{"compound": "EuCo2Al9", "space_group": "P6/mmm", "system": "+1.5% uniaxial strain along [1-100]", "lab value": "unstrained EuCo2Al9 (P6/mmm): volume 17.40 Å³/atom (293 K, diffraction)", "method": "MACE-MPA-0 (machine-learned potential)", "volume per atom [A^3/atom]": 17.5}
{"compound": "MoAl2", "space_group": "P4/mmm", "system": "+0.75% biaxial strain in the (001) plane", "method": "DFT (PBE)", "unit-cell edge length a [Å]": 4.598, "unit cell dimension c [Å]": 2.751, "ρ [g/cm^3]": 4.281, "mean NN distance [Å]": 2.679, "distance from molybdenum to the closest atom in its first coordination shell [Å]": 2.679, "first-shell Mo bond distance (max.) [Å]": 2.751}
{"compound": "Co3PdSiGe", "space_group": "Pm", "method": "SevenNet-0 (machine-learned potential)", "G_VRH [GPa]": 44.40, "aggregate Young's modulus Y (VRH) [GPa]": 122.8}
{"compound": "cubic AlSb", "lab value": "highest zone-centre phonon 319 cm⁻¹ (infrared reststrahlen reflectivity)", "method": "PET-MAD-S 1.6+D3(BJ) (machine-learned potential)", "remark": "without LO-TO splitting", "highest optical phonon frequency at Γ [cm-1]": 311}
{"compound": "ZrTaSi2", "space_group": "Pmc21", "method": "WC", "mean density of states in a window of roughly ±0.2 eV centred on EF [states/eV per atom]": 0.422}
{"compound": "Al6N5P", "space_group": "P3m1", "method": "PBE+D3(BJ)", "mean density of states in a window of roughly ±0.4 eV centred on EF [states/eV per atom]": 0.069}
{"compound": "HfZrO4", "space_group": "Pmmn", "system": "+3% uniaxial strain along [010]", "method": "BLYP", "volume per atom [A^3/atom]": 11.9}
{"compound": "Hf5CN4", "space_group": "R-3m", "method": "DFT (PBEsol)", "unit-cell edge length a [Å]": 3.197, "unit cell dimension c [Å]": 39.01, "ρ [g/cm^3]": 13.86, "mean NN distance [Å]": 2.248, "distance from carbon to the closest atom in its first coordination shell [Å]": 2.255, "first-shell C bond distance (max.) [Å]": 2.255}
{"compound": "In2Ga2SSe3", "space_group": "P3m1", "method": "PBE+D3(BJ)", "hole effective mass (harmonic mean over directions) [m_0]": 0.195}
{"compound": "MgCu3O4", "space_group": "P3m1", "method": "PET-OMat-S (machine-learned potential)", "G_VRH [GPa]": 27.04, "aggregate Young's modulus Y (VRH) [GPa]": 75.88, "c11 [GPa]": 170.8, "c12 [GPa]": 115.8, "c13 [GPa]": 102.8, "c33 [GPa]": 192.6}
{"compound": "SnF2", "space_group": "P41212", "system": "-0.8% uniaxial strain along [100]", "method": "DFT (PBE)", "elastic strain energy [meV atom⁻¹]": 0.016, "uniaxial stress (+ tensile, − compressive) [GPa]": -0.065}
{"compound": "wurtzite ZnSe", "space_group": "P63mc", "system": "+2% biaxial strain in the (0001) plane", "lab value": "unstrained ZnSe (P63mc): volume 22.39 Å³/atom (diffraction)", "method": "DFT (PBEsol)", "volume per atom [A^3/atom]": 23.0}
{"compound": "1T-MnTe2", "lab value": "MnTe2 (Pa-3): density 6.15 g/cm³ (from lattice constant)", "method": "rev-vdW-DF2", "ρ [g/cm^3]": 6.840, "mean NN distance [Å]": 2.672, "unit-cell edge length a [Å]": 3.799, "unit cell dimension c [Å]": 6.024, "smallest separation between any manganese atom and another atom [Å]": 2.672}
{"compound": "Pb2ScNbO6", "space_group": "Pmm2", "lab value": "Pb2ScNbO6 (alloy, Pm-3m): band gap 3.2 eV (optical absorption edge)", "method": "HSEsol", "calculated band gap [eV]": 3.46}
{"compound": "CoRu3AgCd3", "space_group": "P4mm", "method": "DFT (PBE)", "formation energy per atom [eV per atom]": 0.35}
{"compound": "CdZnSe2", "space_group": "P3m1", "method": "DFT (PBEsol)", "frequency of the lowest Γ-point optical mode (negative values denote imaginary frequencies) [cm-1]": 29.78}